a-SiO2 (4.1 OH/nm²), inhibitor layer of pivalic acid (bound by tBuCOOH + OH* → C5H9O2* + H2O), cell footprint 1.45 nm² by optB88-vdW//r2SCAN+rVV10 (remark: r2SCAN+rVV10 missed its lab check on layers' densities and losses; one patch of a glass that a learned potential made; the slab has a lower form) → saturation coverage, until sites run out or further molecules gain over 0.7 eV less than the first 2.8 molecules per nm²
a shorted capacitor of wurtzite ZnO (0001) between Nb-ended NbN(111) electrodes, 8 cation planes thick, rock-salt NbN strained to fit the film, single domain by LDA on r2SCAN+rVV10 geometries (remark: the same calculation in HSE06 missed its lab check; an interface reacted; carriers spilled into the film in r2SCAN+rVV10, so barriers and fields reflect a pinned band edge, not the interface) → conduction-band offset from the electrode Fermi level (P away from the interface) -1.02 eV, Φn (P pointing toward the interface) -0.31 eV, hole Schottky barrier height with polarization pointing away from the interface 1.78 eV, hole barrier height for polarization directed toward the interface 1.06 eV
Pt2 Si1 (#139), cell and coordinates from the r²SCAN meta-GGA by PBEsol → resistivity–mean free path product for transport along a, constant-λ approximation 17.3 ×10⁻¹⁶ Ω m², ρ₀λ product along c (constant mean free path approximation) 6.20 ×10⁻¹⁶ Ω m², resistivity scaling figure of merit ρλ (constant-λ approximation, from orientation-averaged σ) 10.8 ×10⁻¹⁶ Ω m²
As2 Se3 (#12), interstitial O atom (O_i) by r2SCAN+rVV10 with HSE06 band edges (remark: a lower state may be missing; such peaks were too low in GaN; this method missed its lab check on levels) → emission peak energy for radiative electron capture in charge state -1 0.47 eV
Al3 Ti1 (#139), Pd diffusing by the vacancy mechanism, substitutional on the Al site, paired with an Al vacancy, chemical potentials limited by the elemental phases or spontaneous vacancy formation, competing compounds neglected by PBEsol on r2SCAN geometries (remark: the same calculation in r2SCAN missed its lab check; diffusion in real samples may be far faster) → activation energy of diffusion with equilibrium vacancies, Ti-rich 3.01 eV, activation energy of diffusion with equilibrium vacancies, Al-rich 3.55 eV
A-type La2O3, substitutional Cr impurity at the La site (Cr_La) by r²SCAN → closest chromium–oxygen distance, charge state -3 1.99 Å, displacement of Cr from the lattice site in charge state -3 1.03 Å
O-vacancy defect near the interface between GeO2 and Ge(001), 0.6 Å into the amorphous GeO2 from interface 1, total charge 0, reaction: Ge-Ge + H2O → Ge-OH + H-Ge by HISS (remark: one path at one site in one model; an end point may not be fully relaxed; may include a change elsewhere in the stack; not checked against measurements) → forward activation energy 0.50 eV, ETS − EFS 1.17 eV, ΔE = E_final − E_initial -0.67 eV
a free-standing (111) film of 5 cation layers cut from monoclinic (P21/c) ZrO2, with 1 × (O replaced by 2 Cl) on each face per 49 Å² cell by r2SCAN+rVV10 (remark: not checked against measurements) → effective CN in cation plane 1, counted from the surface of higher vacuum energy 5.8, effective CN in cation plane 2, counted from the surface of higher vacuum energy 6.6, effective CN in cation plane 3, counted from the surface of higher vacuum energy 6.7, effective CN in cation plane 4, counted from the surface of higher vacuum energy 6.7, effective CN in cation plane 5, counted from the surface of higher vacuum energy 5.9
reaction 19/6 NiAl(s) + NiCl2(g) → 5/6 Ni5Al3(s) + 1/3 [AlCl3]2(g) by r2SCAN+rVV10//rev-vdW-DF2 (remark: this method missed its lab check, putting depositions too far uphill) → E_elec(products) − E_elec(reactants) -3.07 eV, Gibbs free energy of reaction at 200 °C and 1 bar partial pressure of each gas -2.41 eV, Gibbs free energy of reaction at 300 °C and 1 bar partial pressure of each gas -2.28 eV, Gibbs free energy of reaction at 400 °C and 1 bar partial pressure of each gas -2.15 eV
gas-phase reaction InMe2(iPr-amd) → InMe2 + iPr-amd, iPr-amd: N,N'-diisopropylacetamidinato by PBE0-D3(BJ) (remark: not checked against measurements) → BDE at 298 K 349.2 kJ/mol, entropy of reaction at 298 K and 1 bar 201 J/(mol K)
Ti solute at the bcc Mo Σ5 (001) twist grain boundary, 1 solute atom per 0.99 nm² by RPBE (remark: the same calculation in r2SCAN missed its lab check) → segregation energy at the most stable site, relative to a substitutional site in bulk Mo (negative = favorable segregation) 0.12 eV
aqueous oxidation of the Si-Si bond of SiH2-SiH2 in the ring SiH2(SiH2)3 (a cluster model of amorphous silicon) by H2O2, 3 additional explicit water molecules, 1 M etchant, single-step oxidation by DLPNO-CCSD(T)/CBS//B3LYP-D4 plus ωB97M-V/SMD solvation (remark: this method missed its lab check; the change with temperature is unreliable) → decadic logarithm of the Eyring–Polanyi rate per bond in s⁻¹ at 80 °C with etchant at 1 mol dm⁻³ -5.5
H at the coincidence interface of Mo(110) with β-Si3N4(0001), substituting for Mo 2.0 Å from the interface plane, one solute atom per 1.05 nm², matched at 15:2 surface cells, rotated by 19.5°, Si3N4 strained by 3.6% and 1.5% by r²SCAN (remark: not checked against measurements; an idealized interface, with no sites tried inside the Si3N4; the solute relaxes over 1 Å off that site) → segregation energy relative to an interstitial site in bulk Mo (negative = favorable segregation) 0.00 eV
surface reaction CH2C_ads → CH2_ads + C_ads at the Al-terminated (100) surface of RuAl by rev-vdW-DF2 (remark: not checked against measurements) → reaction energy with each species adsorbed separately 0.53 eV
2×1 reconstruction of Si(100) with one H at each end of every dimer, ordered monolayer of the alkene C12H7F17 (Si-H* + R-CH=CH2 → Si-CH2CH2R*, R = 1H,1H,2H,2H-perfluorodecyl), coverage 3.38 molecules nm⁻², 2 per surface cell by rev-vdW-DF2 (remark: this kind of calculation missed its lab check; such tilts were far too large) → average tail tilt angle from the surface normal 35 degrees
low-density non-crystalline InGaZnO4 (mass density 5.24 g/cm³), O atom (neighbours Ga at 2.00 Å (which has 4 O), Ga at 2.01 Å (5 O), In at 2.18 Å (4 O), In at 2.24 Å (4 O); 3.16 Å from the defect) at an O vacancy (charge +1; the missing O was bonded to 2 In and 2 Zn; nearest metals In at 2.2 Å, Zn at 2.4 Å, In at 2.5 Å, Zn at 2.6 Å and Ga at 3.7 Å) by r²SCAN (remark: not checked against measurements; a learned potential made the glass; this form is never the stable one in HSE06) → ¹⁷O Fermi contact term -133 MHz, ¹⁷O hyperfine coupling Axx (smallest-magnitude principal value) -110 MHz, intermediate-magnitude ¹⁷O A-tensor principal component -111 MHz, principal ¹⁷O HFCC (largest in magnitude) -176 MHz
aqueous cleavage of the B-N bond of B(NH2)(OH)-NHB(NH2)2 (a cluster model of boron nitride) by OH⁻, 3 additional explicit H₂O, etchant at 1 mol L⁻¹, associative reaction path by B3LYP-D4/C-PCM (remark: this method missed its lab check) → free energy rise between the two structures that determine the ωB97M-V barrier (25 °C) 87.1 kJ/mol
B2 Cr1 Ta2 (#127) by r²SCAN → cell length a 5.914 Å, c-axis lattice parameter 3.224 Å [experiment: a = 5.905, c = 3.231 Å (powder, experimental cell quoted from ICSD 613557)]
CH3CCHC adsorbed on the (010) surface of ScSi with mixed Sc/Si termination (lattice parameters c < a < b) by r2SCAN+rVV10//rev-vdW-DF2 (remark: the same calculation in rev-vdW-DF2 missed its lab check) → E_f (vs. CH4(g), H2(g)) 4.55 eV
near-interface dangling-bond defect on a C atom bonded to three Si atoms, in SiO2 on the polar (0001)/(000-1) surfaces of 4H-SiC, 0.8 Å into the 4H-SiC from interface 2, the C face, (000-1), of 4H-SiC against SiO2, total charge 0, reaction: C• + H2O → C-OH + H by HSE06 (remark: one path at one site in one model; the released atom ends up bonded, not free; an end point may not be fully relaxed; not checked against measurements) → ETS − EFS 0.86 eV
gaseous TaF5(thf), name: pentafluoro(tetrahydrofuran)tantalum by ωB97X-D3(BJ) → E_ZPE 3.582 eV
the reaction Ru(EtCp)2* → Ru(cyclo[C(CH2CH3)CCHCHCH])(EtCp)* + H* on Ru(10-15) by RPBE//rev-vdW-DF2 (remark: this method puts whole depositions too far uphill) → reaction energy with each species adsorbed separately -2.36 eV
a-TiO2 (4.1 OH/nm²), bis(ethylcyclopentadienyl)ruthenium adsorbed on a full inhibitor layer of aniline (bound by aniline + OH* → C6H6N* + H2O; 2.7 per nm²), less one molecule per cell,, cell footprint 1.46 nm² by r2SCAN+rVV10 (remark: not checked against measurements; one patch of a glass that a learned potential made) → molecular E_ads, negative for exothermic adsorption -1.14 eV
CH2 adsorbed on Co/Si-terminated CoSi(100) precovered with 9.4 SiCl per nm², 1.17 nm² cell by RPBE//rev-vdW-DF2 (remark: the same calculation in rev-vdW-DF2 missed its lab check on clean surfaces; the layer rearranges into a higher form than its reference, and a lower one may exist) → E_f (vs. CH4(g), H2(g)) 2.10 eV, adsorption energy difference from the bare surface (positive if weaker) 0.88 eV